Q: What does HSE06 give for CeFeO3 in Pnma, No. 62?
A: The magnetic moment per atom is 0.00 μB per atom.

Task: estimate the r2SCAN result for Mn4Ni4SnAs3 in I-42m, No. 121.
Answer: crystal density 7.25 g/cm^3, cohesive energy (E_coh) 3.97 eV per atom and density of states at the Fermi energy 0.34 per eV per atom

Task: estimate the vdW-DF-cx result for BN in R3m, No. 160.
Answer: average volume per atom 5.9 Å³ per atom
Experiment gives BN (F-43m) a volume of 5.91 Å³/atom (diffraction).

Q: What does r2SCAN+rVV10 give for CsAgTe in Cmcm?
A: The average volume per atom is 40.8 Å³ per atom.

Task: estimate the r2SCAN+rVV10 result for NiCrO4 in Cmcm, No. 63.
Answer: maximum on-site magnetic moment 1.56 μ_B, magnetization 0.00 T and E(lowest non-FM order) − E(FM) -16 meV per magnetic atom

Q: What does r2SCAN+U give for Ba4Cu3MnO8 in P42/mmc?
A: The maximum on-site magnetic moment is 3.52 μ_B, the magnetization is 0.00 T and the E(lowest non-FM order) − E(FM) is -4 meV per magnetic atom.

Q: What does r2SCAN give for Co2NiPt in P4/mmm, No. 123?
A: The average volume per atom is 12.0 Å³ per atom.

Task: estimate the r2SCAN result for NaLi3Zn2O4 in C2, No. 5.
Answer: average volume per atom 10.7 Å³ per atom

Task: estimate the HSE06 result for Cu2CdSiSe4 in Pmn21.
Answer: theoretical energy band gap 1.59 eV

Task: estimate the HSE06 under pressure (with PBEsol's cells and pressures) result for Rb2MgZnBr6 in P4/m, No. 83.
Answer: volume deformation potential aV of the HSE06 gap -4.98 eV and derivative of the minimum direct HSE06 bandgap with respect to ln V -4.52 eV

Q: What does r2SCAN give for EuMg2H6 in P4/mmm, No. 123 (remark: the magnetic order is undecided)?
A: The maximum on-site magnetic moment is 6.69 μ_B, the magnetization is 0.74 T, the spin polarization ratio at the Fermi energy (absolute value) is 100 % and the E(lowest non-FM order) − E(FM) is 0.0 meV per magnetic atom.

Q: What does r2SCAN+U give for Mn4Pd9O26 in P2/m, No. 10 (remark: the magnetic order is undecided)?
A: The maximum on-site magnetic moment is 2.75 μ_B and the magnetization is 0.31 T.